We ran r2SCAN on Fe₂Zn₃ (#164) and found that its net magnetic moment is 0.98 μB per atom. When LaAg₄Al₂ (#139) is calculated with r2SCAN, the lattice constant a is 7.028 Å, the lattice constant c is 5.463 Å, the density is 7.683 g/cm³ and the mean distance to the nearest neighbour is 2.789 Å. When SrAg₂Se₂ (#164) is calculated with HLE16, the mean electron effective mass is 0.22 electron masses. When AgAlSeTe (#9) is calculated with PBEsol, the volume is 26.8 Å³ per atom. When Ir₂NiGa (#123) is calculated with r2SCAN, the formation energy is -0.21 eV per atom. When Ti₂AgAl₃ (#65) (+1.5% biaxial strain in the (010) plane, other dimensions held) is calculated with HSE06 (remark: without LO-TO splitting), the highest zone-center phonon frequency is 319 cm⁻¹. When BaSrAsI (#160) (+1.6% biaxial strain in the (11-20) plane) is calculated with r2SCAN, the computed band gap is 1.69 eV. We ran r2SCAN+SOC on η-AuSn4 (Ccce) (-1.6% biaxial strain in the (010) plane) and found that its density of states within about 0.2 eV of the Fermi level is 0.406 states/eV per atom and its mean in-plane stress, positive in tension is -1.716 GPa. When La₃Y₃Bi₃TeSe₂ (#8) is calculated with PET-MAD-S 1.6 (machine-learned potential), the transverse speed of sound in a polycrystal is 2.079 km/s and the elastic Debye temperature is 219.3 K. We ran LDA on NiAl₄Ge (#123) (remark: without LO-TO splitting) and found that its highest zone-center phonon frequency is 364 cm⁻¹. We ran PBEsol+SOC on Co4Al3Ge (P4/mmm) (-2% biaxial strain in the (001) plane) and found that its net magnetic moment is 0.14 μB per atom. When Pb₃SiO₈ (#65) (on the lattice of Sn3SiO8) is calculated with HSE06, the computed smallest direct gap is 1.712 eV. We ran PBEsol on Pb2SeTe (Pmmn) and found that its computed smallest direct gap is 0.316 eV. Experimentally, PbSe0.5Te0.5 (alloy, Fm-3m) has a band gap of 0.3 eV (300 K, optical gap). When ZrPtPdZn (#216) is calculated with rSCAN, the volume is 16.4 Å³ per atom. When Sr₂ZnO₃ (#71) is calculated with HSE06+BSE, the binding energy of the lowest direct exciton is 0.495 eV and the refractive index at 589 nm with excitons is 2.135. When Lu₃AgGa₂ (#123) is calculated with r2SCAN (remark: without LO-TO splitting), the highest zone-center phonon frequency is 147 cm⁻¹.